First-principles data

We ran r2SCAN on ZnSc2SnN4 (I-4) and found that its lowest optical phonon at the zone centre (negative if imaginary) is 156.4 cm⁻¹.

When Br6MgMo (R-3) is calculated with TM, the volume is 26.3 Å³/atom.

When CSiSn (P-3m1) (uniaxially strained by +1.5% along [1-100]) is calculated with revTPSS, the density of states within about 0.2 eV of the Fermi level is 0.138 states/eV per atom.

When KLiTe (P-6m2) is calculated with RPA@r2SCAN (remark: doubtful: it includes the strain energy of another functional's geometry), the formation energy is -1.20 eV/atom.

When Au8ScTa (P4/m) is calculated with PBEsol, the bulk modulus is 176 GPa.

We ran r2SCAN+rVV10 on AlTe (aluminum monotelluride) (R-3m) and found that its volume is 31.4 Å³/atom.

We ran PBEsol on O4ScW (Cmmm) and found that its elastic Debye temperature is 522.5 K.

We ran r2SCAN on Mg3MnSe2Te2 (R3m) (remark: not the ground state) and found that its net magnetic moment is 0.62 μB/atom.

When N2Zr3 (R-3m) is calculated with r2SCAN+SOC, the density of states within about 0.2 eV of the Fermi level is 0.427 states/eV per atom.

We ran rev-vdW-DF2 on InSnTe (R-3m) (remark: doubtful: it includes the strain energy of another functional's geometry) and found that its formation energy is -0.17 eV/atom.

We ran r2SCAN+SOC on Hf2NSc (Cmmm) and found that its formation energy is -0.98 eV/atom.

We ran SevenNet-l3i5 (machine-learned potential) on ordered Ta0.5Nb1.5Ni (Fmm2) (remark: without LO-TO splitting) and found that its highest zone-center phonon frequency is 329 cm-1.

We ran HSEsol on GaLiSSe (I212121) ((001) in-plane biaxial strain of +0.75%) and found that its computed band gap is 3.67 eV.

We ran r2SCAN+rVV10 on ordered Sn0.75Ge0.25Se (Pm) (uniaxially strained by -2.25% along [010]) and found that its volume is 26.3 Å³/atom.

When InTiZnZr (P4mm) is calculated with PET-OMat-S (machine-learned potential), the shear modulus (Hill average) is 41.74 GPa, the Young's modulus (Hill average) is 109.1 GPa, the elastic constant C11 is 130.6 GPa, the elastic constant C12 is 78.89 GPa, the elastic constant C13 is 76.12 GPa and the elastic constant C33 is 127.5 GPa.

We ran PET-OMAD-S (machine-learned potential) on K4AuBr2Cl (P2/m) and found that its shear modulus (Hill average) is 7.45 GPa, its Young's modulus (Hill average) is 18.84 GPa, its Poisson's ratio (Hill average) is 0.264, its longitudinal speed of sound in a polycrystal is 2.650 km/s, its transverse speed of sound in a polycrystal is 1.500 km/s and its elastic Debye temperature is 152.7 K.

We ran LDA on CoGa2 (P4/mmm) and found that its density of states within about 0.4 eV of the Fermi level is 0.511 states/eV per atom.

We ran MACE-MPA-0 (machine-learned potential) on ordered Mg0.25Cd0.75S0.5Se0.5 (R3m) (cell parameters taken from MgPb3S2Se2) (remark: without LO-TO splitting) and found that its highest zone-center phonon frequency is 268 cm-1.

We ran GLLB-SC on MgSe3Zn2 (I-4m2) and found that its hole mass (harmonic mean over directions) is 0.382 m_e.

When antifluorite distrontium silicide is calculated with r2SCAN (remark: without LO-TO splitting), the highest zone-center phonon frequency is 186 cm-1.

When Ba2O3Sr (Immm) (uniaxially strained by -3% along [010]) is calculated with SevenNet-0 (machine-learned potential), the volume is 20.3 Å³/atom.

We ran HSE06+D3(BJ) on SSeW (R3m) ((0001) in-plane biaxial strain of +1.5%) and found that its computed smallest direct gap is 2.165 eV, its energy relative to the unstrained cell is 7.271 meV/atom and its mean in-plane stress, positive in tension is 4.424 GPa. When SSeW (alloy, P63/mmc) is measured, the optical gap is 1.77 eV (1 layer, micro-photoluminescence peak).

We ran PET-OMAD-S (machine-learned potential) on Al6Co3NiTi2 (I4mm) and found that its volume is 12.8 Å³/atom.

We ran r2SCAN on GaI3Na2 (Immm) and found that its volume is 34.7 Å³/atom.